Calculated properties

crystal	functional	volume by the RPA [Å³ per atom]	observed
chalcopyrite AgAlTe2	the RPA on the volume (on r2SCAN's orbitals)	30.49	volume 29.31 Å³/atom (diffraction)